Calculated properties

Crystal	Space group	System	Theory	Remark	Result	observed
Ga4NP3	P-4m2	+6.75% shear strain between [100] and [001]	revPBE+D3(BJ)	-	electron effective mass m* 0.10 m0	-
HfNbTi2O8	Cmm2	at 10 GPa	DFT (PBEsol)	-	maximum first-shell O–neighbour separation r_max 2.051 angstrom; volume change -4.009 %	-
CoMn3Te4	C2/m	-	MACE-MPA-0 (machine-learned potential)	without LO-TO splitting	ω_max(Γ) 155 cm⁻¹	-
ordered Al1.5Ga0.5O3	#146	-	DFT (LDA)	-	calculated band gap 5.08 eV	Al1.5Ga0.5O3 (alloy, R-3c): band gap 7.88 eV (film, XPS energy-loss onset)
In2GaAlN4	#8	+2.25% uniaxial strain parallel to [100]	BLYP	-	mh* (harmonic average over directions) 0.299 m0	-
SrAgAs	#194	-	DFT (PBEsol)	-	calculated band gap 0.00 eV	-
Cu4NCl	P-43m	-	DFT (PBEsol)	-	ΔEf 0.30 eV per atom	-
ordered In0.75Al0.25N	#12	-1% uniaxial strain parallel to [001]	DFT (PBEsol)	-	strain energy 0.861 meV/atom; uniaxial stress (tension positive) -2.303 GPa	-